Q: What does PBE+D3(BJ) give for rhombohedral antimony tritelluride (#166)?
A: The shear modulus (Hill average) is 25.80 GPa, the Young's modulus (Hill average) is 63.95 GPa, the elastic constant C11 is 81.43 GPa, the elastic constant C12 is 20.05 GPa, the elastic constant C13 is 28.67 GPa and the elastic constant C33 is 53.92 GPa.
When Sb2Te3 (R-3m) is measured, the shear modulus is 18 GPa (polycrystal, 300 K, resonant ultrasound) and the Young's modulus is 45 GPa (polycrystal, 300 K, resonant ultrasound).

Q: What does PBE+D3(BJ) give for cubic perovskite lanthanum aluminum oxide (-3% [110] uniaxial strain) (remark: doubtful)?
A: The hole mass (harmonic mean over directions) is 0.862 m_e.